Simulation summary

Within GGA-PBE, ScInAlN3 (P3m1) (+3.6% shear strain between [1-100] and [0001]) is found to have a calculated lowest direct band-gap energy E_dir of 1.462 eV. KNO3 (R3m) was studied in GLLB-SC, where its calculated lowest direct band-gap energy E_dir equals 5.502 eV. Ge₄S₃Se (#6) was studied in GW (G0W0 from PBE), where its calculated lowest direct band-gap energy E_dir equals 1.505 eV. In₂SSe (#164) was studied in HSE06+D3(BJ)-ATM, where its calculated lowest direct band-gap energy E_dir equals 1.341 eV. cubic SrF2 (Fm-3m) (+2% biaxial strain in the (110) plane, other dimensions held) was studied in GW (G0W0 from PBE), where its calculated lowest direct band-gap energy E_dir equals 10.08 eV. Within HSE, AlCl₄Cu (#112) is found to have a calculated lowest direct band-gap energy E_dir of 4.647 eV. In experiments on it, the optical gap is 4.3 eV (powder, diffuse reflectance edge). Within HSEsol, O₃SrTi (#38) (biaxially strained by +2% in the (010) plane) is found to have a calculated lowest direct band-gap energy E_dir of 4.076 eV. In the lab, unstrained O3SrTi (perovskite, Pm-3m) shows a smallest direct gap of 3.75 eV (ellipsometry). A sheet of InTe (biaxially strained in plane by +2%) was studied in PBE0@PBE, where its calculated lowest direct band-gap energy E_dir equals 2.244 eV. P₂PbSi (#156) (biaxially strained by +0.8% in the (0001) plane) was studied in HSEsol, where its calculated lowest direct band-gap energy E_dir equals 1.449 eV. Sr4SeS3 (Pm-3m) was studied in HSE, where its calculated lowest direct band-gap energy E_dir equals 3.288 eV. zinc-blende AlP was studied in GGA-PBE, where its calculated lowest direct band-gap energy E_dir equals 3.074 eV. In the lab, it shows a smallest direct gap of 3.6 eV (cubic, 4.2 K, at Γ point). hexagonal Na3Sb (P63/mmc) (at 1.5 GPa) was studied in PBE+D2, where its calculated lowest direct band-gap energy E_dir equals 0.833 eV. As measured, Na3Sb (hexagonal, Na3As type, P63/mmc) has a band gap of 1.1 eV (n-type).